Calculated properties

Compound & Space group & Method & Elastic constant C33 [GPa] & Elastic constant C44 [GPa] & Elastic constant C66 [GPa] & measured \\
\hline
matlockite-type barium fluoride chloride & P4/nmm, tetragonal & r²SCANh & 65.6 & 21.3 & 24.7 & C33 = 65.6 GPa (sound velocities), C44 = 20.4 GPa (sound velocities), C66 = 23.8 GPa (sound velocities) \\
post-perovskite PtCaO₃ & - & HSEsol & 371 & 76.2 & 98.8 & - \\
Na₃Li(SO₄)₂·6H₂O & R3c, rhombohedral & BLYP & 48.7 & 12.3 & 13.9 & - \\
corundum-type vanadium trioxide & - & r²SCAN+D3 & 369 & 101 & 92.5 & C33 = 316 GPa (high-temperature metallic phase, 298 K), C44 = 80 GPa (high-temperature metallic phase, 273 K) \\
rhenium tetraboride & P6₃/mmc, hexagonal & revPBE+D3 & 1072 & 195 & 238 & - \\
3R-cuprous chromite & - & optB88-vdW & 459 & 32.1 & 62.8 & C33 = 470 GPa (experimental value quoted from Aktas et al.) \\
dimorphite (tetraarsenic trisulfide) & Pnma, orthorhombic & vdW-DF-cx & 13.8 & 8.6 & 7.5 & - \\
AlTa₂C MAX phase & P6₃/mmc, hexagonal & PBEsol & 342 & 160 & 119 & - \\
Y-124 (Y124) & - & r²SCAN+D3 & 203 & 18.6 & 61.3 & - \\
YNi2B2C & I4/mmm & r²SCANh & 274 & 69.2 & 128 & C33 = 256.1 GPa (77 K, ultrasonic phase method), C44 = 64.4 GPa (300 K, ultrasound), C66 = 140 GPa (77 K, ultrasonic phase method) \\
rutile cobalt difluoride & - & r²SCAN+rVV10 & 215 & 37.2 & 95.4 & - \\
AlB2-type TiB2 & P6/mmm & HSEsol & 510 & 292 & 326 & C33 = 440 GPa (single crystal), C44 = 263.2 GPa (single crystal, 300 K, rectangular parallelepiped resonance), C66 = 302.7 GPa (resonant ultrasound spectroscopy) \\
cubic Laves phase Cr₂Zr & - & vdW-DF-cx & 261 & 57.2 & 57.2 & - \\
rhombohedral BFO & R3c, rhombohedral & PBEsol & 142 & 35.7 & 43.5 & C44 = 40 GPa (by acoustic pump-probe spectroscopy, on a single crystal) \\
diopside (CaMgSi2O6) & C2/c & SCAN & 282 & 81.4 & 78.4 & - \\
lead germanate & P3, trigonal & optB88-vdW & 91.6 & 19.9 & 21.2 & C33 = 93 GPa (298 K, ultrasonic pulse superposition), C44 = 22.4 GPa (298 K, ultrasonic pulse superposition), C66 = 21.3 GPa (298 K, ultrasonic pulse superposition) \\
gadolinium hexaboride & Pm3̄m, cubic & HSEsol & 502 & 53.7 & 53.7 & C44 = 42 GPa (single crystal, 200 K, ultrasonic) \\
Re₂P & Pnma, orthorhombic & PBE+D3 & 538 & 230 & 187 & - \\
cubic niobium(IV) carbide & - & vdW-DF3-opt2 & 695 & 171 & 171 & C44 = 150 GPa (rock salt, single crystal) \\
fcc elemental silver & - & r²SCAN+D3 & 136 & 51.0 & 51.0 & C44 = 45.4 GPa (cubic, 298 K) \\
rhombohedral Bi2Se3 & R-3m & LDA & 52.5 & 31.2 & 33.6 & - \\
α-arsenic & - & AM05 & 51.1 & 49.7 & 51.3 & C33 = 58.7 GPa (trigonal, single crystal, 298 K), C44 = 22.6 GPa (α-As), C66 = 50 GPa (single crystal, ultrasonic pulse echo) \\
Be2SiO4 & R-3 & HSEsol & 411 & 90.8 & 97.2 & C33 = 391 GPa (phenacite, single crystal, 298 K), C44 = 91.4 GPa (phenacite, single crystal, 298 K) \\
hP12-tungsten diboride & - & PBE0 & 794 & 260 & 260 & - \\